According to BLYP, NaAgF2 (space group P4/mmm) has a bulk modulus of 53 GPa.
According to GGA-PBE, wurtzite InSb has a volume per atom of 36.1 Å3/atom. In the lab, InSb (F-43m) shows a volume of 34.12 Å³/atom (diffraction).
According to r²SCAN, InPS4 (space group I-4) has a volume per atom of 24.9 Å3/atom. As measured, InPS4 (I-4) has a volume of 23.87 Å³/atom (diffraction).
At the r²SCAN+rVV10 level, GeSb2S4 (space group R3m) (uniaxially strained by -0.5% along [0001]) (remark: doubtful: the gap is so narrow that the bands may be inverted) shows an electron effective mass of 0.29 m0.
According to r²SCAN+SOC, GeSi11 (space group P3m1) has a volume per atom of 20.4 Å3/atom.
According to HSE03, Cd4GeSiO8 (space group I-4) has a calculated Eg (direct) of 2.756 eV.
According to PBE0@PBE, KTaS3 (space group R3c) has a calculated band-gap energy of 2.12 eV.
At the rev-vdW-DF2 level, Sn2Ga2O5 (space group P-3m1) (remark: doubtful) shows a density of states N(E) averaged over approximately EF ± 0.2 eV of 0.144 states/eV per atom.
At the GLLB-SC level, the mercury zinc sulfide HgZnS2 (space group P3m1) (P3m1 ordering, 38% unlike pairs) shows a calculated band-gap energy of 1.15 eV.
According to MACE-MPA-0 (machine-learned potential), the copper cobalt germanide CuCo2Ge2 (space group Pmma) (ε_biax = -1.6% in the (100) plane) has an energy relative to the unstrained structure of 6.454 meV atom⁻¹ and an average in-plane normal stress (+ tensile, − compressive) of -5.087 GPa.
At the GGA-PBE level, calcite-type GaBO3 (ε_biax = +1.5% in the (0001) plane) shows a unit-cell edge length a of 4.702 Å, a cell length c of 14.28 Å, a mass density of 4.685 g/cm^3, a mean nearest-neighbour (NN) spacing of 1.523 Å, a smallest first-neighbour distance of boron of 1.393 Å and a longest B bond length in the first coordination shell of 1.393 Å. Measurements on unstrained GaBO3 (R-3c) find a = 4.571, c = 14.192 Å (single crystal, 293 K, single-crystal X-ray diffraction).
At the GGA-PBEsol level, the copper indium aluminum oxide Cu2InAlO4 (space group P-3m1) (remark: doubtful) shows an orientationally averaged effective hole mass (harmonic average) of 3.175 m0, a C13 of 111.3 GPa, a C33 of 449.8 GPa, a Poisson's ratio (Hill) of 0.357 and a longitudinal acoustic velocity (polycrystalline average) of 6.054 km/s.
According to CHGNet 0.3.0 (machine-learned potential), the tungsten titanium oxide WTiO4 (space group P-421m) (ε_biax = +1.5% in the (001) plane) (remark: doubtful: it relaxed to a cell whose proportions differ from the given one's by over 8%) has an energy relative to the unstrained structure of 1.015 meV atom⁻¹ and an average in-plane normal stress (+ tensile, − compressive) of 1.148 GPa.
At the PET-OMat-S (machine-learned potential) level, Si2GeSn (space group P3m1) (uniaxially strained by -3% along [11-20]) shows an energy relative to the unstrained structure of 7.225 meV atom⁻¹ and a tension-positive uniaxial stress of -3.099 GPa.
At the r²SCAN level, the scandium indium nitride ScInN2 (space group Pmn21) (uniaxially strained by +1.6% along [001]) shows an εs of 11.8.
According to HSE, an ultrathin sheet of manganese bismuth telluride MnBi2Te4 has a maximum site-projected spin moment of 4.478 μ_B.
At the GGA-PBE level, intermetallic Ba5HoNi3Ag3 (space group Pmc21) shows an E_f of -0.09 eV/atom.
At the SCAN level, TaSi3C4 (space group P3m1) (remark: doubtful: the average over energy may be far from the value at the Fermi level itself, and can even change the other way) shows a density of states N(E) averaged over approximately EF ± 0.4 eV of 0.132 states/eV per atom.
According to GGA-PBE, the hafnium vanadium selenide HfVSe4 (space group P21/c) has a density of states N(E) averaged over approximately EF ± 0.4 eV of 0.451 states/eV per atom, a degree of spin polarisation around EF of 70.77 % and a maximum site-projected spin moment of 1.772 μ_B.
At the GFN1-xTB (tight binding) level, BN (space group Fmm2) (ε_biax = -2.4% in the (010) plane) (remark: without LO-TO splitting) shows a maximum zone-center phonon frequency (no LO-TO splitting) of 1406 cm-1. Experiment gives unstrained BN (hexagonal, AA' stacking, P63/mmc) a highest zone-centre phonon of 1366 cm⁻¹ (Raman spectroscopy).
At the HSE06@PBE level, α-Ga2O3 (space group R-3c) (+2% uniaxial strain along [0001]) shows a calculated Eg (direct) of 4.472 eV. Measurements on unstrained Ga2O3 (corundum, R-3c) find a smallest direct gap of 5.32 eV.
At the revPBE level, rock-salt TiN (space group Fm-3m) shows a density of states N(E) averaged over approximately EF ± 0.2 eV of 0.409 states/eV per atom and a ⟨vF⟩ of 7.220 10⁵ m/s.
According to GGA-PBEsol, YPb3 (space group Pm-3m) has a density of states N(E) averaged over approximately EF ± 0.2 eV of 0.589 states/eV per atom, a G_VRH of 12.40 GPa, a Young's modulus E in the Hill approximation of 34.67 GPa, a C11 of 62.95 GPa, a C12 of 53.36 GPa and a C44 of 22.93 GPa.
According to GGA-PBE, In2BAs3 (space group P3m1) has a Debye temperature (elastic) of 249.1 K.